Calculated properties

Fe7PtPd6 [P4/mmm] by MS2 => calculated band gap 0.0 eV
YRu2RhSi2 [Cmmm, #65] by PBEsol => calculated band gap 0.0 eV
ordered Zr0.5Ti0.5S2 [P-4m2, #115] by rSCAN => calculated band gap 0.5 eV
Hf2NbTi3C6 [C2/m], -3.6% biaxial strain in the (001) plane by WC => calculated band gap 0.0 eV
β-MoSi2 [P6222] by HSE06 => calculated band gap 0.6 eV
Hf5Ga3 [P6_3/mcm, #193], (0001) biaxial strain, ε = +2.4% by LDA => calculated band gap 0.0 eV
ordered GaTe0.5Se0.5 [R3m, #160], (0001) biaxial strain, ε = -2.4% by LDA => calculated band gap 0.5 eV [measured: GaTe0.5Se0.5 (alloy, monoclinic, C2/m): band gap = 1.8 eV (nanostructure, photoluminescence)]
In2ZrN2S2 [P-6m2, #187] by HSE06 => calculated band gap 0.2 eV
PbZnSnSe4 [I-4, #82], ε_[001] = +2%, uniaxial by LDA => calculated band gap 0.6 eV
K2ZnSiH8 [P3m1], on the lattice of Ag2ZnSiH8 by optB88-vdW => calculated band gap 0.2 eV
wolframite-type ScTaO4 [P2/c, #13] by MS2 => calculated band gap 4.4 eV
CdSnZnO3 [P4mm], on the lattice of MgSnZnO3 by rev-vdW-DF2 => calculated band gap 0.0 eV
HfW3O8 [C2/m, #12] by HSE03 => calculated band gap 0.0 eV
BaSrPb2O6 [P4/mmm, #123] by HSE03 => calculated band gap 0.0 eV
Cu6GaBi [P-6m2, #187] by PBE => calculated band gap 0.0 eV
BaSrHfSnO6 [Pmmm, #47] by HSE06 => calculated band gap 4.8 eV